Simulation summary

Formula; Symmetry; Case; Theory; Remark; Result; experimental value
tetragonal WSi2 (001); -; 7.8 Å film; r2SCAN; -; vacuum work function 4.59 eV; WSi2 (I4/mmm): work function = 4.7 eV (approximate mid-value of reported values)
Sc2Ge2S5; P-3m1; sheet, 2 layers; rev-vdW-DF2; -; electron affinity 5.20 eV; -
orthorhombic CsRbSnBrCl5; #44; -; TPSS; doubtful: it includes the strain energy of another functional's geometry; ΔHf -1.53 eV per atom; -
AlGaZnO4; Imma; Au substituting for Zn, 1 in 4; PBEsol; -; "total magnetic moment per cell 0.991 μB; maximum spin magnetic moment on a single atom 0.378 μB"; -
monoclinic Hf3VO8; #12; -; PW91; doubtful: it includes the strain energy of another functional's geometry; ΔHf -3.27 eV per atom; -
rhombohedral ordered In0.5Ga0.5O; #160; freestanding sheet, 4 layers; LDA; doubtful; vacuum work function 5.50 eV; -
rhombohedral Ga3B2As4Sb; #160; -; PBE; -; "unit-cell parameter a 3.871 Å; c-axis lattice parameter 48.12 Å; density ρ 5.204 g/cm3; mean distance to the closest neighbouring atom 2.290 Å; shortest interatomic distance 2.082 Å"; -
orthorhombic TiNb7N8; #25; neutral N vacancy (V_N) (site 3 of 4), 32-atom cell, from the pure elements; LDA; doubtful: it includes the strain energy of another functional's geometry; formation energy E_f 3.67 eV; -
ZrS2; -; As substitutional on S (As_S) in a sheet, under +1% of biaxial strain in its plane, 12.5% As; revPBE; doubtful: the moment doesn't fit the electron count, so bands are partly filled on this k-mesh; "computed largest Eg near the Fermi energy 0.478 eV; computed E_LUMO − E_HOMO 0.000 eV"; -
monoclinic ZrHf5C6; #12; -; PBE; -; ΔHf -1.00 eV per atom; -
triclinic Ge5C; #2; neutral Ge vacancy (V_Ge) (site 4 of 5), 24-atom cell, Ge-rich; WC; doubtful: it includes the strain energy of another functional's geometry; formation energy E_f 1.48 eV; -
monoclinic SnPt3S3Se3Te2; #6; -; PBE; -; DOS within ~0.4 eV of EF 0.169 states/eV per atom; -
orthorhombic MgCd2ZnO4; #38; neutral Mg vacancy (V_Mg), 32-atom cell; LDA; -; "computed largest Eg near the Fermi energy 0.351 eV; computed E_LUMO − E_HOMO 0.000 eV"; -
rhombohedral AgAl (11-20); #166; 7.3 Å film; EAM (force field); -; specific surface energy 1.13 J m-2; -
rhombohedral Fe3Co2 (0001); #166; 4.1 Å film; r2SCAN; -; vacuum work function 4.37 eV; -
InYAl2N4; P-42m; neutral Y vacancy, 32-atom cell, from the pure elements; PBE; -; formation energy E_f 7.85 eV; -
GeCSi3; Cm; -; PBE; -; DOS within ~0.4 eV of EF 0.067 states/eV per atom; -
monoclinic ordered NbAs0.75P0.25; #8; C substitutional on P (C_P), 1 in 6; r2SCAN; -; DOS within ~0.4 eV of EF 0.297 states/eV per atom; -
EuF2; Fm-3m; (111) surface, 6.6 Å film; PBEsol; -; ionization potential 1.84 eV; -
monoclinic Mg4ZnS3Se2; #8; -; HSE06@PBE; -; computed VBM–CBM gap 3.46 eV; -
monoclinic Ba2Sn2Hf3ZrO12; #8; -; PBEsol; -; electron effective mass 0.77 m_0; -
tetragonal ordered Mg0.5Zn0.5O; #115; neutral Mg vacancy (V_Mg), 32-atom cell; LDA; -; "computed largest Eg near the Fermi energy 2.006 eV; computed E_LUMO − E_HOMO 0.000 eV"; Mg0.5Zn0.5O (alloy): band gap = 4.5 eV (film, metastable solid solution)
2H-WTe2; #194; freestanding sheet, 3 layers; rev-vdW-DF2; -; electron affinity 3.92 eV; -
hexagonal LiCaP (10-10); #189; 6.0 Å film; LDA; -; computed VBM–CBM gap 0.70 eV; -
α-SnO; #129; freestanding sheet, 1 layer; PBEsol; -; computed VBM–CBM gap 2.96 eV; SnO (P4/nmm): optical gap = 4.2 eV (nanostructure, 1 layer, electron energy-loss onset)
tetragonal ordered GaP0.8As0.2; #82; Sb substitutional on As (Sb_As), 1 in 4; PBE+D3; doubtful: it includes the strain energy of another functional's geometry; ΔE_sub 0.64 eV; -
monoclinic InAl2N3; #8; neutral N vacancy (V_N) (site 5 of 6), 36-atom cell, from the pure elements; PBEsol; doubtful: it includes the strain energy of another functional's geometry; formation energy E_f 4.39 eV; -
tetragonal K2MnV2O7; #113; neutral K vacancy (Vac_K), 24-atom cell; PBEsol; -; "mean outward NN displacement Δr around the defect 0.217 Å; largest host-atom relaxation distance 0.394 Å"; -
tetragonal Si3GeSn2 (100); #119; 8.3 Å film, hydrogen-capped; LDA; -; electron affinity 3.64 eV; -
KLiZnS2; I-4m2; (100) surface, 7.8 Å film; PET-OMAD-S (machine-learned potential); -; specific surface energy 0.44 J m-2; -
rhombohedral AgSnSe2; #166; neutral Se-on-Sn antisite defect (Se_Sn), 28-atom cell; PBE; -; DOS within ~0.4 eV of EF 0.292 states/eV per atom; -
CuPt-type In0.5Ga0.5As; -; Ge substitutional on In (Ge_In), 1 in 7; PBE; -; "unit-cell parameter a 4.213 Å; c-axis lattice parameter 20.72 Å; ⟨dNN⟩ (dopant site, 4-fold coordination) 2.521 Å; per-atom volume change ΔV/V0 -0.585 %"; -